Calculated properties

Task: estimate the HSE06 result for Sc2CS in R-3m, No. 166 (on the lattice of Sc2NS).
Answer: mean density of states in a window of roughly ±0.2 eV centred on EF 0.025 states/eV per atom

Q: What does WC give for In2Te in P-3m1, No. 164?
A: The mean density of states in a window of roughly ±0.2 eV centred on EF is 0.319 states/eV per atom and the mean carrier speed at the Fermi energy is 7.965 10⁵ m/s.

Q: What does HSE06 give for Mg2ZrPt3 in P4/mmm, No. 123 (on the lattice of Mg2TaPt3)?
A: The mean density of states in a window of roughly ±0.2 eV centred on EF is 0.328 states/eV per atom.

Q: What does PBEsol give for Cd3Zr in P4/mmm, No. 123?
A: The mean density of states in a window of roughly ±0.2 eV centred on EF is 0.455 states/eV per atom, the mean carrier speed at the Fermi energy is 6.455 10⁵ m/s, the intraband plasma frequency ωp (isotropic average) is 5.353 eV, the intraband plasma energy for polarisation parallel to the basal plane is 5.831 eV, the Drude plasma energy ħω_p along the c axis is 4.239 eV and the mean ρ0 × λ over crystal directions is 12.86 10⁻¹⁶ Ω m².

Task: estimate the WC result for AgY2ScC in P4/mmm, No. 123 (on the lattice of MgY2ScC).
Answer: mean density of states in a window of roughly ±0.2 eV centred on EF 1.174 states/eV per atom

Q: What does r2SCAN+SOC give for Zr2Ir3Cd2 in R-3m, No. 166?
A: The mean density of states in a window of roughly ±0.2 eV centred on EF is 0.459 states/eV per atom.

Q: What does r2SCAN give for Lu4Ti2MgZnN2 in I4/mmm, No. 139 (on the lattice of Sc4Ti2MgZnN2)?
A: The mean density of states in a window of roughly ±0.2 eV centred on EF is 0.496 states/eV per atom.

Task: estimate the HSE06 result for Co2NbSi2 in I4/mmm, No. 139 (on the lattice of Co2HfSi2).
Answer: mean density of states in a window of roughly ±0.2 eV centred on EF 0.356 states/eV per atom

Task: estimate the LDA result for ZrTe in Pnma, No. 62 (on the lattice of TiTe).
Answer: mean density of states in a window of roughly ±0.2 eV centred on EF 0.498 states/eV per atom

Task: estimate the PBEsol result for TiReSi in P-62m, No. 189.
Answer: mean density of states in a window of roughly ±0.2 eV centred on EF 0.261 states/eV per atom

Q: What does LDA give for Zn3SnS4 in P4/mmm?
A: The mean density of states in a window of roughly ±0.2 eV centred on EF is 0.160 states/eV per atom.

Task: estimate the AM05 result for Au5Cu4 in I4/mmm, No. 139.
Answer: mean density of states in a window of roughly ±0.2 eV centred on EF 0.280 states/eV per atom

Task: estimate the HISS result for Ta3Mo5 in P-4m2, No. 115.
Answer: mean density of states in a window of roughly ±0.2 eV centred on EF 0.424 states/eV per atom

Task: estimate the PBEsol result for Ta5Au in Cmmm.
Answer: mean density of states in a window of roughly ±0.2 eV centred on EF 0.868 states/eV per atom

Task: estimate the LDA result for La2CuO2 in I4/mmm, No. 139 (on the lattice of La2ZnO2).
Answer: mean density of states in a window of roughly ±0.2 eV centred on EF 0.419 states/eV per atom

Task: estimate the PBEsol result for Au2CuAl in P4/mmm (on the lattice of Pt2CuAl).
Answer: mean density of states in a window of roughly ±0.2 eV centred on EF 0.281 states/eV per atom, mean carrier speed at the Fermi energy 10.86 10⁵ m/s, intraband plasma frequency ωp (isotropic average) 8.613 eV, intraband plasma energy for polarisation parallel to the basal plane 8.610 eV, Drude plasma energy ħω_p along the c axis 8.620 eV and mean ρ0 × λ over crystal directions 7.816 10⁻¹⁶ Ω m²

Task: estimate the AM05 result for HfZrBi in I4/mmm, No. 139.
Answer: mean density of states in a window of roughly ±0.2 eV centred on EF 0.777 states/eV per atom

Q: What does LAK give for YCuTl5 in P4/mmm (on the lattice of YCuIn5) (remark: doubtful)?
A: The mean density of states in a window of roughly ±0.2 eV centred on EF is 0.455 states/eV per atom.

Q: What does TM give for YCoP2 in I-4m2, No. 119?
A: The mean density of states in a window of roughly ±0.2 eV centred on EF is 0.694 states/eV per atom and the mean carrier speed at the Fermi energy is 3.347 10⁵ m/s.

Q: What does HSEsol give for Hf2Ti3Pt in R-3m, No. 166?
A: The mean density of states in a window of roughly ±0.2 eV centred on EF is 0.922 states/eV per atom.

Q: What does r2SCAN give for CeAu2Si2 in I4/mmm?
A: The mean density of states in a window of roughly ±0.2 eV centred on EF is 0.998 states/eV per atom, the electron spin polarization in an energy window around EF is 72.81 % and the maximum spin magnetic moment on a single atom is 0.959 Bohr magnetons.
In experiments on CeAu2Si2 (I4/mmm), the ordered moment is 1.29 μB (for Ce, 5 K, ordered moment of the A-type antiferromagnet).

Task: estimate the HSE06 result for V2B3 in Cmcm (+3% uniaxial strain along [100], other dimensions held).
Answer: mean density of states in a window of roughly ±0.2 eV centred on EF 0.311 states/eV per atom, energy difference ΔE with respect to the unstrained lattice 12.26 meV atom⁻¹ and uniaxial stress (+ tensile, − compressive) 15.67 GPa

Task: estimate the LDA result for NiAu3 in P4/mmm, No. 123 (-4.5% biaxial strain in the (001) plane).
Answer: mean density of states in a window of roughly ±0.2 eV centred on EF 0.624 states/eV per atom and mean carrier speed at the Fermi energy 5.166 10⁵ m/s

Task: estimate the r2SCAN+rVV10 result for Co2Si in Fm-3m, No. 225 (+2% biaxial strain in the (001) plane, other dimensions held).
Answer: mean density of states in a window of roughly ±0.2 eV centred on EF 1.276 states/eV per atom, mean carrier speed at the Fermi energy 2.876 10⁵ m/s, electron spin polarization in an energy window around EF -66.36 %, maximum spin magnetic moment on a single atom 0.632 Bohr magnetons, energy difference ΔE with respect to the unstrained lattice 11.54 meV atom⁻¹ and average in-plane stress (tensile positive) 7.472 GPa